Simulation summary

When a 2D form of Sb2Se2Te is calculated with GGA-PBEsol, the cell parameter a is 4.075 Å and the thickness t measured between outermost atomic centres is 7.124 Å.
When alpha-Li2O is calculated with HSE06@PBE, the calculated direct gap Eg,dir is 7.215 eV.
When the (010) face of Cu2InAlO4 (copper indium aluminum oxide) (#12) (7.7 Å slab) is calculated with GGA-PBE, the mean NN distance is 1.893 Å, the distance between the top and bottom atomic planes of the slab is 6.463 Å and the shortest interatomic distance is 1.776 Å.
When CrB-type SrSi is calculated with GGA-PBE, the N(E) within ~0.2 eV of EF is 0.377 states/eV per atom.
When NaSrPbLaTi4O12 (P-42m) is calculated with GGA-PBE, the mean electronic dielectric constant ε∞ is 6.945 and the isotropically averaged refractive index n(λ → ∞) is 2.635.
We ran GGA-PBEsol on the (001) face of BaPtSi (barium platinum silicide) (#198) (6.6 Å slab) and found that its mean NN distance is 2.560 Å, its distance between the top and bottom atomic planes of the slab is 5.133 Å and its shortest interatomic distance is 2.286 Å.
When InGa3PSb3 (#160) is calculated with PW91, the calculated band-gap energy is 0.00 eV.
We ran r²SCAN on RuCoGeSi (#4) and found that its N(E) within ~0.2 eV of EF is 0.134 states/eV per atom, its degree of spin polarisation around EF is 4.64 % and its largest local magnetic moment (spin contribution) is 1.045 μ_B.
We ran GGA-PBE on the (001) face of intermetallic In2Ga (#139) (6.3 Å slab) (remark: doubtful: it includes the strain energy of another functional's geometry) and found that its γ_surf is 0.32 J/m2.
We ran GGA-PBE on neutral Se on the S site in MoTaS2Se2 (#187) (vs. pure elements, 24 atoms/cell) (remark: doubtful: it includes the strain energy of another functional's geometry) and found that its ΔEf is 0.60 eV.
When the (11-20) face of intermetallic RuPt (#187) (8.2 Å slab) is calculated with r²SCAN, the work function Φ is 4.99 eV.
When Cd4SeSTe2 (Pm) is calculated with GGA-PBE (remark: doubtful: it includes the strain energy of another functional's geometry), the energy relative to the composition-weighted average of Cd2STe and Cd2SeTe in their P3m1 forms is -0.046 meV/atom.
We ran GGA-PBEsol on the (010) face of ordered Sb2Se1.5Te1.5 (#12) (4.1 Å slab) and found that its IP is 4.66 eV.
We ran GGA-PBE on a neutral vacancy on the C sublattice (next to 1 Si and 3 W) in WSiC2 (#186) (supercell size: 32 atoms) and found that its mean outward relaxation of the nearest neighbours around the defect is 0.051 Å and its max. displacement of host atoms is 0.601 Å.
We ran TPSS on GeSi7 (Pm) and found that its calculated band-gap energy is 0.36 eV.
When a neutral S self-interstitial in β-HgS (supercell size: 32 atoms) is calculated with r2SCAN+D3(BJ), the calculated ε(lowest unoccupied) − ε(highest occupied) is 0.000 eV.
When a neutral Se self-interstitial in 2H-WSe2 (+2.4% biaxial strain in the (0001) plane, 24-atom supercell) is calculated with optB88-vdW, the calculated ε(lowest unoccupied) − ε(highest occupied) is 0.000 eV.
When a neutral vacancy on the O sublattice (site 2 of 3) in SnSi2O6 (#5) (vs. pure elements, 36 atoms/cell) is calculated with GGA-PBEsol, the ΔEf is 5.28 eV.
When the (110) face of MgWO4 (magnesium tungsten oxide) (#141) (4.8 Å slab) is calculated with SCAN, the conduction band minimum below the vacuum level is 3.75 eV.
When a film with its surfaces parallel to the (111) planes of NiAs2 (nickel arsenide) (thickness: approx. 10 Å) is calculated with WC, the work function Φ is 4.79 eV.
When a neutral vacancy on the O sublattice (6-fold site) in Sr2ZnMoO6 (strontium zinc molybdenum oxide) (#87) (supercell size: 30 atoms) is calculated with r2SCAN+D3(BJ)-ATM, the calculated max. energy gap near EF is 1.880 eV and the calculated ε(lowest unoccupied) − ε(highest occupied) is 0.200 eV. When undoped Sr2ZnMoO6 (I4/m) is measured, the band gap is 2.7 eV (powder, diffuse reflectance).
When a neutral vacancy on the Ge sublattice (site 1 of 2) in SnGe2N4 (#11) (supercell size: 28 atoms) is calculated with r²SCAN, the total spin moment per cell is 4 μ_B and the largest local magnetic moment (spin contribution) is 0.658 μ_B.
When the (010) face of TiSi (titanium silicide) (#65) (10.3 Å slab) is calculated with r2SCAN+rVV10 (remark: doubtful: it includes the strain energy of another functional's geometry), the γ_surf is 1.45 J/m2.
We ran r²SCAN on a substitutional Hg impurity at the Al site (site 4 of 5) in ordered W0.5Mo0.5Al5 (#149) (1 out of 30) (remark: doubtful: it includes the strain energy of another functional's geometry) and found that its substitution energy is 1.80 eV.